Calculated properties

In the lab, unstrained Bi2YO4Cl (P4/mmm) shows a = 3.849, c = 8.885 Å (powder X-ray diffraction). According to GGA-PBEsol, Bi2YO4Cl [P4/mmm] (+0.75% biaxial strain in the (110) plane) has an a-axis length of 3.854 angstrom, a lattice parameter c of 8.896 angstrom, a crystal density of 7.619 g cm⁻³, a nearest-neighbor distance averaged over all atoms of 2.386 angstrom, a shortest center-to-vertex distance in the Cl coordination polyhedron of 3.344 angstrom and a distance from chlorine to the furthest atom in its first coordination sphere of 3.854 angstrom. According to WC, the rhenium boride Re3B [Cmcm] (at 12 GPa) has a D(E) averaged from about 0.2 eV below to about 0.2 eV above EF of 0.543 states/eV per atom. As measured, La (Fm-3m) has a bulk modulus of 24.8 GPa (fcc). According to DFT-LDA, fcc lanthanum metal [Fm-3m] has a B0 of 29 GPa. According to r²SCAN, Zr2CN [P4/mmm] has a D(E) averaged from about 0.4 eV below to about 0.4 eV above EF of 0.247 states/eV per atom. According to GGA-PBEsol, the indium gallium aluminum nitride InGaAl2N4 [I-4] (at 10 GPa) has a cell volume per atom of 11 Å^3/atom. At the MACE-MPA-0 (machine-learned potential) level, the niobium tungsten molybdenum germanide NbWMo2Ge8 [Pmmm] (+1% uniaxial strain along [100]) shows a strain-induced change in total energy of 1.091 meV atom⁻¹ and a uniaxial stress (tension positive) of 2.195 GPa. At the MACE-MPA-0 (machine-learned potential) level, rock-salt strontium monotelluride [Fm-3m] (+0.8% biaxial strain in the (001) plane) shows a strain-induced change in total energy of 1.295 meV atom⁻¹ and a direction-averaged in-plane stress σip (positive for tension) of 0.671 GPa. According to r²SCAN, tetragonal lanthanum orthovanadate [I41/amd] (+1% biaxial strain in the (100) plane) has a strain-induced change in total energy of 2.410 meV atom⁻¹ and a direction-averaged in-plane stress σip (positive for tension) of 2.744 GPa. At the vdW-DF-C09 level, SnSi4CGe4 [Imm2] shows a D(E) averaged from about 0.2 eV below to about 0.2 eV above EF of 0.101 states/eV per atom. Experimentally, SnBi2Te4 (trigonal, R-3m) has a density of 7.49 g/cm³ (calculated from lattice parameters). According to GGA-PBE, the tin bismuth telluride SnBi2Te4 [I-4m2] has a crystal density of 6.878 g cm⁻³, a nearest-neighbor distance averaged over all atoms of 3.150 angstrom, an a-axis length of 6.335 angstrom, a lattice parameter c of 12.60 angstrom and a ⟨dNN⟩ (Sn site, 6-fold coordination) of 3.164 angstrom. At the WC level, Ba3CoTa2O9 [P-3m1] shows a D(E) averaged from about 0.4 eV below to about 0.4 eV above EF of 0.236 states/eV per atom, a spin polarization around the Fermi energy of -99.83 % and a maximum spin magnetic moment on a single atom of 2.603 μB. At the MACE-MPA-0 (machine-learned potential) level, Mn2CdSiO6 [P-3m1] (remark: not the ground state) shows an elastic stiffness coefficient c11 of 131.0 GPa, an elastic stiffness coefficient c12 of 161.4 GPa, an elastic stiffness coefficient c13 of 107.6 GPa, an elastic stiffness coefficient c33 of 289.3 GPa and an elastic stiffness coefficient c44 of 42.83 GPa. In experiments on HfO2 (phase not stated), the band gap is 6.0 eV (gate dielectric). At the r²SCAN level, o-hafnium(IV) oxide [Pca21] shows a calculated energy gap of 4.9 eV. According to GGA-PBEsol, the strontium lead titanium oxide Sr2PbTiO6 [P4/mmm] has a crystal density of 6.480 g cm⁻³, a nearest-neighbor distance averaged over all atoms of 2.140 angstrom, an a-axis length of 4.078 angstrom, a lattice parameter c of 8.109 angstrom and a ⟨dNN⟩ (Pb site, 6-fold coordination) of 2.082 angstrom. At the GGA-PBE level, ordered Ge0.4Si0.6 [Imm2] shows a calculated direct band gap of 0.420 eV. At the GGA-PBEsol level, Mg3S2Se [P3m1] (at 3 GPa) shows a calculated direct band gap of 2.809 eV. In the lab, AlN (P63mc) shows a volume of 10.43 Å³/atom (diffraction). At the PBE+D3(BJ) level, aluminium nitride (AlN) [P63/mmc] (started as NiAs type) shows a cell volume per atom of 8 Å^3/atom. According to GGA-PBEsol, Hg2ZnTe3 [C2] (+2% biaxial strain in the (100) plane) has a strain-induced change in total energy of 3.293 meV atom⁻¹ and a direction-averaged in-plane stress σip (positive for tension) of 0.865 GPa. Measurements on unstrained BN (hexagonal, P63/mmc) find a band gap of 5.97 eV (bulk). At the GFN1-xTB (tight binding) level, h-boron nitride (-2% uniaxial strain along [11-20]) shows a calculated energy gap of 3.4 eV. At the GGA-PBE level, ordered Hf0.5Ti0.5N [P4/mmm] (-0.8% uniaxial strain along [110]) shows a cell volume per atom of 11 Å^3/atom. According to GGA-PBEsol, ordered Sn0.25Ge0.625Si0.125 [P3m1] (-0.8% biaxial strain in the (0001) plane) has a cell volume per atom of 25 Å^3/atom. According to GGA-PBE, a two-dimensional structure of tantalum chromium selenide Ta3CrSe8 has a vacuum work function of 4.7 eV. According to GGA-PBEsol, the hafnium tin oxide Hf3SnO8 [P-43m] has a cell volume per atom of 11 Å^3/atom. According to GGA-PBEsol, Pb4Te2SeS [Cm] has a cell volume per atom of 29 Å^3/atom. At the PET-OMAD-S+D3(BJ) (machine-learned potential) level, the lead tin antimonide PbSnSb2 [R3m] shows an elastic stiffness coefficient c11 of 45.27 GPa, an elastic stiffness coefficient c12 of 19.54 GPa, an elastic stiffness coefficient c13 of 16.50 GPa, an elastic stiffness coefficient c33 of 53.33 GPa and an elastic stiffness coefficient c44 of -16.65 GPa. According to GGA-PBEsol, the sodium silver manganese fluoride Na2AgMnF6 [Fm-3m] has a net magnetic moment μ of 0.4 μB per atom. At the PET-OMat-S (machine-learned potential) level, TiWAl4 intermetallic [F222] shows a softest optical mode frequency at q = 0 (negative if unstable) of 24.87 cm⁻¹. According to GGA-PBE, Ru2FeSi [Fm-3m] (remark: doubtful) has a D(E) averaged from about 0.2 eV below to about 0.2 eV above EF of 0.660 states/eV per atom and a spin polarization around the Fermi energy of 52.48 %. At the PET-MAD-S 1.6+D3(BJ) (machine-learned potential) level, the silver bismuth fluoride AgBiF4 [R-3m] shows a softest optical mode frequency at q = 0 (negative if unstable) of 51.02 cm⁻¹. According to GGA-PBEsol, In5Sb4Bi [Imm2] (+0.75% biaxial strain in the (001) plane) has a strain-induced change in total energy of 0.603 meV atom⁻¹ and a direction-averaged in-plane stress σip (positive for tension) of 0.383 GPa. According to GGA-PBE, the lanthanum yttrium scandium oxide LaYSc2O6 [P-6m2] (+3% uniaxial strain along [1-100]) has a strain averaged over the two transverse directions of -1.001 %. According to revTPSS, the niobium tungsten molybdenum silicide NbWMoSi6 [Fmm2] (+2.4% biaxial strain in the (001) plane, other dimensions held) has a D(E) averaged from about 0.2 eV below to about 0.2 eV above EF of 0.303 states/eV per atom.